{"formula": "MoYLa₂O₆", "sg": "P1, No. 1", "xc": "r2SCAN", "remark": "not the ground state", "density [g/cm³]": 5.958, "mean distance to the nearest neighbour [Å]": 2.201, "lattice constant a [Å]": 6.776, "lattice constant b [Å]": 6.784, "lattice constant c [Å]": 6.817, "mean distance from Y to its 6 nearest neighbours [Å]": 2.305}
{"formula": "Ag₂ZnMg", "sg": "Fm3̄m, No. 225", "xc": "r2SCAN", "density [g/cm³]": 7.652, "mean distance to the nearest neighbour [Å]": 2.782, "lattice constant a [Å]": 6.424, "mean distance from the Zn site to its 8 nearest neighbours [Å]": 2.782, "experimental value": "a = 6.452 Å (diffraction)"}
{"formula": "AgZn₃Mg₂Sr₂Si₄", "sg": "Cm, No. 8", "xc": "PBEsol", "density [g/cm³]": 4.498, "mean distance to the nearest neighbour [Å]": 2.627, "lattice constant a [Å]": 16.87, "lattice constant b [Å]": 4.200, "lattice constant c [Å]": 7.369, "β of the conventional cell [°]": 115.1}
{"formula": "IrPS", "sg": "P2₁3, No. 198", "case": "uniaxially strained by +3.6% along [001]", "xc": "HSE06", "density [g/cm³]": 9.217, "mean distance to the nearest neighbour [Å]": 2.231, "shortest distance from P to its first shell of neighbours [Å]": 2.177, "longest distance from P to its first shell of neighbours [Å]": 2.385, "mean transverse strain [%]": -0.468, "experimental value": "unstrained IrPS (pyrite type): density 9.4 g/cm³ (298 K, X-ray density)"}
{"formula": "K₂Sr₂AsPO₈", "sg": "Amm2, No. 38", "xc": "r2SCAN", "density [g/cm³]": 3.677, "mean distance to the nearest neighbour [Å]": 1.889, "lattice constant a [Å]": 7.857, "lattice constant b [Å]": 5.800, "lattice constant c [Å]": 9.657, "mean distance from the K site to its first shell of neighbours [Å]": 2.702}
{"formula": "Zn₃MnBa₄Ge₄", "sg": "I4̄2m, No. 121", "xc": "r2SCAN", "density [g/cm³]": 5.690, "mean distance to the nearest neighbour [Å]": 2.901, "lattice constant a [Å]": 6.404, "lattice constant c [Å]": 15.52, "mean distance from the Mn site to its 4 nearest neighbours [Å]": 2.680}
{"formula": "BiY₃S₄Se₂", "sg": "Pm, No. 6", "xc": "r2SCAN+D3(BJ)", "density [g/cm³]": 4.754, "mean distance to the nearest neighbour [Å]": 2.704, "lattice constant a [Å]": 7.046, "lattice constant b [Å]": 4.051, "lattice constant c [Å]": 9.621, "β of the conventional cell [°]": 104.3}
{"formula": "MgScSn2", "sg": "P4/mmm", "xc": "r2SCAN", "density [g/cm³]": 5.613, "mean distance to the nearest neighbour [Å]": 3.134, "lattice constant a [Å]": 4.642, "lattice constant c [Å]": 4.211, "mean distance from the Sn site to its 12 nearest neighbours [Å]": 3.183}
{"formula": "Ge₂Sb₂Se₅", "sg": "R3m, No. 160", "xc": "rVV10", "density [g/cm³]": 5.342, "mean distance to the nearest neighbour [Å]": 2.787, "lattice constant a [Å]": 4.049, "lattice constant c [Å]": 51.47, "mean distance from the Sb site to its 6 nearest neighbours [Å]": 2.940}
{"formula": "TiMo3", "sg": "P4/nmm", "xc": "r2SCAN", "density [g/cm³]": 8.902, "mean distance to the nearest neighbour [Å]": 2.694, "lattice constant a [Å]": 3.142, "lattice constant c [Å]": 12.69, "mean distance from the Ti site to its 8 nearest neighbours [Å]": 2.765}
{"formula": "Zn₂HgCdTe₄", "sg": "P4̄2m, No. 111", "xc": "HSE06", "density [g/cm³]": 6.180, "mean distance to the nearest neighbour [Å]": 2.717, "lattice constant a [Å]": 6.335, "lattice constant c [Å]": 6.388, "mean distance from the Te site to its 4 nearest neighbours [Å]": 2.753}
{"formula": "InLuSi₂O₇", "sg": "C2, No. 5", "xc": "r2SCAN", "density [g/cm³]": 5.642, "mean distance to the nearest neighbour [Å]": 1.725, "lattice constant a [Å]": 6.706, "lattice constant b [Å]": 8.725, "lattice constant c [Å]": 4.712, "β of the conventional cell [°]": 102.1}
{"formula": "ZnCd3S2Te2", "sg": "Cm", "xc": "r2SCAN", "density [g/cm³]": 5.317, "mean distance to the nearest neighbour [Å]": 2.532, "lattice constant a [Å]": 14.26, "lattice constant b [Å]": 4.296, "lattice constant c [Å]": 7.493, "β of the conventional cell [°]": 100.8}
{"formula": "SrSnO3", "sg": "R-3", "xc": "r2SCAN", "density [g/cm³]": 5.741, "mean distance to the nearest neighbour [Å]": 2.139, "lattice constant a [Å]": 5.610, "lattice constant c [Å]": 16.20, "mean distance from Sr to its 6 nearest neighbours [Å]": 2.533, "experimental value": "SrSnO3 (perovskite, Pnma): density 6.434 g/cm³ (from unit-cell volume)"}
{"formula": "TlLuSSe", "sg": "P6̄m2, No. 187", "xc": "r2SCAN", "density [g/cm³]": 7.700, "mean distance to the nearest neighbour [Å]": 2.873, "lattice constant a [Å]": 3.992, "lattice constant c [Å]": 15.32, "mean distance from the Lu site to its 6 nearest neighbours [Å]": 2.757}
{"formula": "Ga₂In₃AsP₄", "sg": "R3m, No. 160", "xc": "r2SCAN", "density [g/cm³]": 4.713, "mean distance to the nearest neighbour [Å]": 2.464, "lattice constant a [Å]": 4.074, "lattice constant c [Å]": 50.20, "mean distance from the P site to its 4 nearest neighbours [Å]": 2.494}